1. ordered Mg0.6Zn0.4Te [I-4m2], fixed Cd3Zn2Te5 cell: HSE06 lowest zone-center optical phonon frequency (negative if imaginary) 36.19 cm^-1
2. Cd2MgS2Te [Imm2]: r²SCAN heat of formation -0.93 eV atom⁻¹
3. Ta3W6NbCo2 [Immm]: PET-OMat-S (machine-learned potential) bulk modulus K 227 GPa
4. CaZnGa3 [I-4m2]: WC electronic DOS in a window of about ±0.2 eV centered on the Fermi energy 0.196 states/eV per atom
5. sodium azide [I4/mcm]: LDA hole effective mass (harmonic mean over directions) 1.507 m_e
6. B2 MnPd [Pm-3m], +2.4% biaxial strain in the (001) plane, other dimensions held: PBEsol (remark: not the ground state) magnetic moment per atom 2.21 μB/atom
7. CaV2PdO8 [P-3]: HISS theoretical E_gap 4.21 eV
8. SrAg2S2 [P-3m1]: r²SCAN volume per atom 22.3 Å³/atom
9. Cd3Zn3S5Se [P3m1]: PBEsol (remark: doubtful) εs 9.8
10. SnSbAsO6 [P312]: HISS ΘD (elastic) 426.7 K
11. CsRbCaCl4 [I4mm], +2.4% (001) biaxial strain: PET-OMat-S (machine-learned potential) strain energy 4.581 meV per atom, mean biaxial stress (tension positive) 0.814 GPa
12. Mg2HfZrN4 [P2/m], +3.6% biaxial strain in the (010) plane: r²SCAN longest Zr bond length in the first coordination shell 2.274 Å, ε⊥ (normal to the (010) plane) -1.118 %
13. Ca2MgTeS2 [C2/c]: r2SCAN+D3(BJ)-ATM relative permittivity εr (electronic contribution, averaged over directions) 5.274, zero-frequency electronic refractive index (directional average) 2.296
14. two-layer pseudowollastonite (calcium metasilicate), -1% (001) biaxial strain: rigid-ion Morse (force field) strain energy 0.566 meV per atom, mean biaxial stress (tension positive) -0.714 GPa
15. HfPt2Se5Te [P3m1], -2.4% (0001) biaxial strain: r2SCAN+D3(BJ) strain energy 13.08 meV per atom, mean biaxial stress (tension positive) -3.752 GPa
16. Ti6PdIn [Pm-3]: HSE06 volume per atom 16.8 Å³/atom
17. Ti2TaAl [Fm-3m]: PBEsol+DMFT largest paramagnetic-state d-shell local moment at long times 0.130 μ_B, maximum equal-time d-shell moment 1.626 μ_B, m*/m_band 1.113
18. dichlorodifluoromethane [Fdd2], pressure: 6 GPa: MACE-MPA-0+D3(BJ) (machine-learned potential) (remark: doubtful: it relaxed to a cell whose proportions differ from the given one's by over 8%) lowest zone-center optical phonon frequency (negative if imaginary) 32.79 cm^-1
19. H2As2ZrO6 [P-3]: rVV10 heat of formation -1.62 eV atom⁻¹
20. CaMn2P2 [P-3m1], ε_[0001] = +0.75%, uniaxial: r2SCAN+SOC magnetic moment per atom 1.23 μB/atom
21. La6MnZnN2 [I4/mmm], +2.4% biaxial strain in (110), no Poisson relaxation: vdW-DF2 magnetic moment per atom 0.35 μB/atom
22. lithium aluminum selenide [P-4m2]: PBEsol VRH shear modulus G 16.83 GPa, E_VRH 44.57 GPa, elastic stiffness constant C11 91.29 GPa, elastic stiffness constant C12 13.94 GPa, elastic stiffness constant C13 29.37 GPa
23. gamma-tungsten trioxide, ε_[010] = +3%, uniaxial: PBEsol volume per atom 14.0 Å³/atom [measured: unstrained WO3 (P21/c): volume 13.24 Å³/atom (diffraction)]
24. CsRbAlGaS4 [C2]: vdW-DF2 theoretical E_gap 2.61 eV